{"formula": "monazite LaO4P", "xc": "PET-MAD, Reuss's bound at 300 K, on a structure that the potential relaxed and DFT didn't", "bulk modulus [GPa]": 102, "observed": "bulk modulus = 125 GPa (single crystal, high-pressure single-crystal X-ray diffraction)"}